CoP (Pnma)
functional: DFT (LDA)
density of states within about 0.2 eV of the Fermi energy: 0.498 states/eV per atom

zircon-type TmVO4, +2% axial strain in the [110] direction
functional: PET-OMat-S (machine-learned potential)
cell volume per atom: 13.4 Å3/atom
expt.: unstrained TmVO4 (I41/amd): volume 12.66 Å³/atom (diffraction)

In2SeS (P63mc)
functional: LAK
mh* (harmonic average over directions): 0.321 m_0

WGeSiO6 (P2), +2% biaxial strain parallel to (001)
functional: DFT (PBE)
strain energy Es: 4.946 meV atom⁻¹
⟨σ∥⟩ (tension positive): 2.570 GPa

GaS, two-dimensional structure, ε_biax = -1.2% in plane
functional: HSE06@PBE
calculated band gap: 3.46 eV

MgCaO2 (R-3m), +2% biaxial strain parallel to (11-20)
functional: WC
average electron effective mass: 0.36 m_0

SnSSe (C2/m), -2.25% axial strain in the [010] direction
functional: PBE+D3(BJ)
lattice constant a: 13.60 angstrom
unit cell dimension b: 3.675 angstrom
c-axis lattice parameter: 6.522 angstrom
ρ_calc: 5.332 g/cm³
average nearest-neighbor distance: 2.622 angstrom
distance from selenium to the closest atom in its first coordination shell: 2.699 angstrom

Sc3InAl2N6 (C2), -3% axial strain in the [001] direction
functional: PET-OMat-S (machine-learned potential)
cell volume per atom: 10.6 Å3/atom

CsCl-type CsI (Pm-3m), -3.6% biaxial strain parallel to (110), zero out-of-plane strain
functional: DFT (PBE)
average nearest-neighbor distance: 3.899 angstrom
distance from iodine to the closest atom in its first coordination shell: 3.899 angstrom
distance from I to its farthest first-shell neighbor: 3.996 angstrom

Co3Pt (Pm-3m), at 15 GPa
functional: SevenNet-l3i5 (machine-learned potential)
remark: without LO-TO splitting
highest-frequency Γ mode without LO–TO splitting: 259 1/cm

ScYAl2O6 (P-3m1), +0.8% biaxial strain parallel to (11-20)
functional: DFT (PBEsol)
lattice constant a: 3.344 angstrom
c-axis lattice parameter: 11.54 angstrom
ρ_calc: 4.250 g/cm³
average nearest-neighbor distance: 1.929 angstrom
distance from oxygen to the closest atom in its first coordination shell: 1.844 angstrom
distance from O to its farthest first-shell neighbor: 1.931 angstrom

Pb2ZrSnO6 (I4/m)
functional: DFT (PBEsol)
calculated minimum vertical band gap: 2.351 eV